First-principles data

Compound; Space group; System; Method; Computed least direct gap [eV]; measured
FeOCl (iron oxychloride); Pmmn; structure optimized with r2SCAN+rVV10+U; HISS; 3.78; -
VCuRb2S4; Fddd; -; r²SCANh; 2.44; -
K4GeP4S12; C2/c; -; HSEsol; 3.32; -
Pd3P2S8; P-3m1; on the r2SCAN+rVV10 structure; G0W0@r²SCAN; 2.74; -
Ba2B6O13H4; P21; single point on the r2SCAN geometry; PBE0; 7.99; -
Ba3Cr2O8 (barium chromate(V)); R-3m; -; r²SCAN+D4; 0.17; -
cubic CsSnCl3; Pm-3m; on the r2SCAN+rVV10 structure; evGW0; 1.99; band gap = 2.83 eV (cubic perovskite, powder, 300 K, UV-visible diffuse reflectance)
CaCl2-type CaBr2; Pnnm; -; hybrid DFT (HSE06); 5.85; -